Task: estimate the MACE-MPA-0 (machine-learned potential) result for Sc4AlN5 in I4/m.
Answer: cell volume per atom 10.9 A^3/atom

Task: estimate the PBE result for KLaTi2O6 in Amm2.
Answer: cell volume per atom 12.3 A^3/atom

In experiments on TaN (P-62m), the volume is 11.34 Å³/atom (diffraction).
Q: What does PBE give for ε-TaN in P-62m?
A: The cell volume per atom is 11.5 A^3/atom.

Q: What does PBE give for La2ScTiO6 in I4/m?
A: The cell volume per atom is 12.9 A^3/atom.